We ran rVV10 on neutral V_Zr (site 2 of 3) in Zr5P2Se4 in No. 12 (33-atom cell, chemical potentials of the pure elements) and found that its formation energy is 1.9 eV.
We ran r²SCAN+D3(BJ) on the (100) facet of Al3In2N5 in No. 5 (7.3 Å thick film) and found that its electron affinity is 3.5 eV.
When ZnTeMoO6 in No. 18 is calculated with HSE06+D3, the lattice constant a is 5.025 Å, the lattice constant b is 5.237 Å, the lattice constant c is 8.999 Å, the density is 5.398 g/cm³, the mean distance to the nearest neighbour is 1.833 Å and the mean spacing of the layers is 8.999 Å. When it is measured, a = 5.044, b = 5.264, c = 8.919 Å (293 K, diffraction, on the paper's own axes) and the density is 5.3 g/cm³ (orthorhombic, directly measured, not from cell).
When Ga3Co4Ta in No. 139 is calculated with GGA-PBEsol, the transverse speed of sound in a polycrystal is 2.900 km/s and the elastic Debye temperature is 420.6 K.
When Co10V3Ta3 in No. 44 is calculated with GGA-PBEsol, the volume is 12 Å³/atom.
We ran PET-MAD-S 1.6 (machine-learned potential) on Sr_Ba in BaZrO3 (barium zirconate) in No. 140 (1-in-8 replacement) and found that its substitution energy is 0.3 eV.
When Bi_Nb (site 2 of 2) in monoclinic Nb6C5 in No. 12 (1-in-18 replacement) is calculated with r²SCAN, the density of states within about 0.4 eV of the Fermi level is 0.319 states/eV per atom.
When In3GaAl2As2Sb4 in P1 is calculated with r²SCAN, the formation energy is -0.3 eV/atom.
We ran HSE on the (110) facet of Ga2CuAuLa in No. 129 (6.5 Å thick film) and found that its work function is 3.7 eV.
We ran r²SCAN on the (001) facet of η-Sn4Au in No. 68 (13.0 Å thick film) and found that its work function is 4.3 eV.
We ran HSE on the (110) facet of AgMgSr2 in No. 123 (5.5 Å thick film) (remark: doubtful) and found that its density of states within about 0.2 eV of the Fermi level is 0.915 states/eV per atom.
When neutral O_i in Cu6Pt in No. 148 (28-atom simulation cell, Cu-rich chemical potentials) is calculated with HSE (remark: doubtful: it includes the strain energy of another functional's geometry), the formation energy is 0.5 eV.
We ran HSE03 on Heusler NbCo2Al in Fm-3m (remark: doubtful) and found that its spin polarisation near the Fermi level is 32.56 %.
We ran r²SCAN on Al substituting for Zn (12-fold site) in Zr3Zn3N in Fd-3m (1 in 12) and found that its substitution energy is -0.4 eV.
We ran r²SCAN on AlCu5AgRh in No. 25 and found that its volume is 13 Å³/atom.
We ran r²SCAN on F substituting for O (site 4 of 4) in YLuTa2O8 in C2 (12.5% F) and found that its theoretical widest gap near the Fermi level is 3.617 eV and its theoretical gap between filled and empty levels is 0.729 eV.
We ran r²SCAN on InTi2N in No. 160 and found that its lattice constant a is 3.058 Å and its lattice constant c is 21.20 Å.
When a neutral W vacancy (site 2 of 4) in W4STe7 in Cm (24-atom cell) is calculated with r²SCAN+rVV10, the mean outward shift of the defect site's first shell of neighbours is -0.058 Å and the largest shift of a host atom is 0.413 Å.
We ran r²SCAN+SOC on Ta5CN4 in No. 187 and found that its density of states within about 0.4 eV of the Fermi level is 0.291 states/eV per atom.
When the (110) facet of CdNaAs in No. 216 (18.4 Å thick film) is calculated with r²SCAN, the surface energy is 0.4 J/m2.
When the (110) facet of L10 RhV (21.0 Å thick film) is calculated with r²SCAN, the mean distance to the nearest neighbour is 2.600 Å, the distance between the film's outermost nuclei is 19.18 Å and the shortest distance between two atoms is 2.477 Å.
We ran GGA-PBEsol on Ir2Ti2Mg in No. 127 and found that its elastic constant C33 is 349.9 GPa, its elastic constant C44 is 43.67 GPa, its Poisson's ratio (Hill average) is 0.359, its longitudinal speed of sound in a polycrystal is 4.886 km/s, its transverse speed of sound in a polycrystal is 2.294 km/s and its elastic Debye temperature is 304.6 K.
When neutral V_Zr in rock-salt zirconium nitride in No. 225 (32-atom simulation cell, N-rich chemical potentials) is calculated with r²SCAN (remark: doubtful), the formation energy is -1.0 eV.
We ran GGA-PBEsol on the (001) surface of NbVSi in Pnma (3.9 Å film) and found that its work function is 4.5 eV.